Simulation summary

Task: estimate the DFT (PBEsol) result for CuInGa4Se8 [P-42m, tetragonal].
Answer: volume 23.9 Å³ per atom

Task: estimate the HSE06 hybrid DFT result for CsLuS2 [P6_3/mmc, hexagonal].
Answer: calculated smallest direct gap 3.872 eV

Q: What does MACE-MPA-0 (machine-learned potential) give for NaRbO2 [Imm2, orthorhombic]?
A: The volume is 20.5 Å³ per atom.

Task: estimate the PET-MAD-S 1.6 (machine-learned potential) result for YSc4InN6 [Pm, monoclinic].
Answer: shear modulus (Hill average) 132.4 GPa, Young's modulus (Hill average) 318.1 GPa, highest zone-centre vibration of the computed cell 646.6 cm⁻¹, energy of mixing from Sc5InN6 and Y5InN6 in the P2/m structure 28.69 meV/atom, Poisson's ratio (Hill average) 0.201 and longitudinal speed of sound in a polycrystal 8.136 km/s

Task: estimate the HSE06 hybrid DFT result for CsKNaSb [P-3m1, trigonal] (-4.5% uniaxial strain along [11-20], other dimensions held).
Answer: calculated smallest direct gap 0.978 eV, energy relative to the unstrained cell 8.261 meV/atom and uniaxial stress, positive in tension -1.469 GPa

Q: What does HSE06 hybrid DFT give for Sn2SiGe2 [Imm2]?
A: The calculated band gap is 0.00 eV.

Task: estimate the HSE06 hybrid DFT result for Ir2Ni [P-3m1] (+1% uniaxial strain along [11-20]).
Answer: calculated band gap 0.00 eV

Q: What does DFT (PBEsol) give for Mn4Fe3Ni [P4/mmm]?
A: The elastic constant C13 is 192.2 GPa, the elastic constant C33 is 255.8 GPa, the elastic constant C44 is 157.6 GPa, the largest spin moment on one atom is 2.715 μB, the Poisson's ratio (Hill average) is 0.322 and the longitudinal speed of sound in a polycrystal is 6.364 km/s.

Q: What does HSEsol give for CaTa2O6 [P4/mmm]?
A: The calculated band gap is 3.41 eV.
In experiments on CaTa2O6 (phase not stated), the band gap is 4.0 eV.

Task: estimate the r²SCAN+D3(BJ) result for Hf2NbTe2 [I4/mmm, tetragonal].
Answer: calculated band gap 0.00 eV

Task: estimate the DFT (PBEsol) result for rock-salt PbTe [Fm-3m] (+1.2% uniaxial strain along [111]).
Answer: volume 33.6 Å³ per atom
When unstrained PbTe (Fm-3m) is measured, the volume is 29.18 Å³/atom (diffraction).

Task: estimate the DFT (PBEsol) result for lanthanum scandate [Imma, orthorhombic].
Answer: lowest optical phonon at the zone centre (negative if imaginary) 65.29 cm⁻¹

Task: estimate the PBEsol+DMFT result for BaCo2F6 [P-31m, trigonal].
Answer: largest lasting moment of a d shell in the paramagnet 2.931 μB and largest instantaneous moment of a d shell 2.942 μB

Task: estimate the r2SCAN meta-GGA result for CsAg2I3 [Immm, orthorhombic] (remark: without LO-TO splitting).
Answer: highest zone-center phonon 118 cm⁻¹

Q: What does PBEsol+DMFT give for Co3Ni [P-6m2, hexagonal]?
A: The largest lasting moment of a d shell in the paramagnet is 0.812 μB, the largest instantaneous moment of a d shell is 1.627 μB and the mass enhancement of the quasiparticles is 2.184.

Q: What does DFT (PBEsol) give for Ti2FeIr2PdAl2 [P-4m2] (+2% biaxial strain in the (001) plane)?
A: The lowest optical phonon at the zone centre (negative if imaginary) is 102.8 cm⁻¹.

Q: What does r2SCAN meta-GGA give for NbIrGe [P-6m2]?
A: The resistivity times mean free path, ρλ (in the basal plane) is 21.44 10⁻¹⁶ Ω m² and the resistivity times mean free path, ρλ (along c) is 28.06 10⁻¹⁶ Ω m².

Task: estimate the r2SCAN meta-GGA result for CaPtSi2 [P6_3/mmc, hexagonal].
Answer: volume 18.7 Å³ per atom

Task: estimate the r2SCAN meta-GGA result for Cu3Sn [Pm-3m, cubic].
Answer: calculated band gap 0.00 eV
In experiments on Cu3Sn (phase not stated), the band gap is 0 eV (a metal, no gap).

Task: estimate the r2SCAN meta-GGA result for MgMoN2 [P63/mmc] (at 3 GPa).
Answer: shear modulus (Hill average) 210.7 GPa, Young's modulus (Hill average) 505.0 GPa, elastic constant C11 595.8 GPa, elastic constant C12 176.5 GPa and elastic constant C13 99.85 GPa

Q: What does PET-OMAD-S (machine-learned potential) give for NaLiBe2Bi2 [P-3m1, trigonal]?
A: The formation energy is -0.05 eV per atom.

Task: estimate the r2SCAN meta-GGA result for TiVI6 [P-31m, trigonal] (remark: not the ground state; doubtful: it includes the strain energy of another functional's geometry).
Answer: formation energy -1.04 eV per atom

Q: What does r2SCAN meta-GGA give for GaAl2BP4 [P3m1] (+1.5% biaxial strain in the (0001) plane, other dimensions held)?
A: The energy relative to the unstrained cell is 5.698 meV/atom and the mean in-plane stress, positive in tension is 3.274 GPa.

Q: What does DFT (PBEsol) give for Y2Pt3AuAl2 [P3m1] (on the lattice of Y2Pt3NiAl2)?
A: The phonon-limited resistivity at 300 K is 18.3 μΩ cm.